## Ag6PtF12 (R-3, no. 148)
DFT (r2SCAN) results
remark: without LO-TO splitting
highest Γ-point phonon frequency: 551 1/cm

## TeSe (P1)
r2SCAN+rVV10 results
remark: without LO-TO splitting
highest Γ-point phonon frequency: 204 1/cm

## 4H hexagonal perovskite BaRhO3
DFT (r2SCAN) results
remark: has imaginary modes; without LO-TO splitting
highest Γ-point phonon frequency: 614 1/cm

## La2MgNbO6 (P21/c, no. 14)
DFT (r2SCAN) results
remark: without LO-TO splitting
highest Γ-point phonon frequency: 687 1/cm

## HgCd3Te4 (P-43m, no. 215)
r2SCAN+rVV10 results
remark: without LO-TO splitting
highest Γ-point phonon frequency: 149 1/cm

## cubic Rb2KHoF6
DFT (r2SCAN) results
remark: has imaginary modes; without LO-TO splitting
highest Γ-point phonon frequency: 518 1/cm

## ErAsSe (Pnma, no. 62)
DFT (r2SCAN) results
remark: without LO-TO splitting
highest Γ-point phonon frequency: 189 1/cm

## Sn2VF6 (C2/c, no. 15)
r2SCAN+U results
remark: has imaginary modes; without LO-TO splitting
highest Γ-point phonon frequency: 431 1/cm

## B19 MoRh (Pmma, no. 51)
DFT (r2SCAN) results
remark: without LO-TO splitting
highest Γ-point phonon frequency: 218 1/cm

## SrBiO3 (R-3c, no. 167)
DFT (r2SCAN) results
remark: has imaginary modes; without LO-TO splitting
highest Γ-point phonon frequency: 490 1/cm

## YAgMgF6 (P42nm)
DFT (r2SCAN) results
remark: without LO-TO splitting
highest Γ-point phonon frequency: 538 1/cm

## Ca3ReO6 (P21/c, no. 14)
PBEsol+U results
remark: without LO-TO splitting
highest Γ-point phonon frequency: 785 1/cm

## Y3AgSiS7 (P63, no. 173)
DFT (r2SCAN) results
remark: without LO-TO splitting
highest Γ-point phonon frequency: 558 1/cm

## Zn2SnO4 (Cmmm)
DFT (r2SCAN) results
remark: without LO-TO splitting
highest Γ-point phonon frequency: 660 1/cm
experimental value: Zn2SnO4 (inverse spinel, Fd-3m): highest zone-centre phonon = 667 cm⁻¹ (ceramic, 300 K, Raman spectroscopy)

## BiCrO4F (C2/m, no. 12)
DFT (r2SCAN) results
remark: without LO-TO splitting
highest Γ-point phonon frequency: 975 1/cm

## Nb2Se3 (P21/m, no. 11)
DFT (r2SCAN) results
remark: has imaginary modes; without LO-TO splitting
highest Γ-point phonon frequency: 307 1/cm

## orthorhombic Cr2Mo3O12
r2SCAN+U results
remark: without LO-TO splitting
highest Γ-point phonon frequency: 1008 1/cm

## La3FeInS7 (P63, no. 173)
DFT (r2SCAN) results
remark: without LO-TO splitting
highest Γ-point phonon frequency: 357 1/cm

## AgBiSF2 (Cmcm, no. 63)
DFT (r2SCAN) results
remark: without LO-TO splitting
highest Γ-point phonon frequency: 393 1/cm

## Ba3Sb2 (P-3m1, no. 164)
r2SCAN+rVV10 results
remark: without LO-TO splitting
highest Γ-point phonon frequency: 115 1/cm

## NaSnP (P63mc)
r2SCAN+rVV10 results
remark: without LO-TO splitting
highest Γ-point phonon frequency: 326 1/cm

## BaZnPF (P4/nmm, no. 129)
DFT (r2SCAN) results
remark: without LO-TO splitting
highest Γ-point phonon frequency: 320 1/cm

## BaSm2Se4 (Pnma)
r2SCAN+rVV10 results
remark: without LO-TO splitting
highest Γ-point phonon frequency: 209 1/cm

## Cs3RhO3 (Cmcm, no. 63)
r2SCAN+rVV10 results
remark: without LO-TO splitting
highest Γ-point phonon frequency: 718 1/cm

## Ba3HfF10 (Cmcm, no. 63)
DFT (r2SCAN) results
remark: without LO-TO splitting
highest Γ-point phonon frequency: 544 1/cm

## CuFeCr4Se8 (F-43m)
DFT (r2SCAN) results
remark: without LO-TO splitting
highest Γ-point phonon frequency: 285 1/cm

## La3CoO6 (Cmc21, no. 36)
r2SCAN+U results
remark: without LO-TO splitting
highest Γ-point phonon frequency: 628 1/cm

## Zr4Ni2N (Fd-3m)
DFT (r2SCAN) results
remark: without LO-TO splitting
highest Γ-point phonon frequency: 522 1/cm

## FeP2TeO8 (P-1)
r2SCAN+U results
remark: without LO-TO splitting
highest Γ-point phonon frequency: 1231 1/cm

## FeAu2F8 (P21/c)
r2SCAN+U results
remark: has imaginary modes; without LO-TO splitting
highest Γ-point phonon frequency: 564 1/cm

## IrSi3P2 (P1, no. 1)
DFT (r2SCAN) results
remark: without LO-TO splitting
highest Γ-point phonon frequency: 552 1/cm

## Cs2AgF4 (Cmce)
DFT (r2SCAN) results
remark: without LO-TO splitting
highest Γ-point phonon frequency: 409 1/cm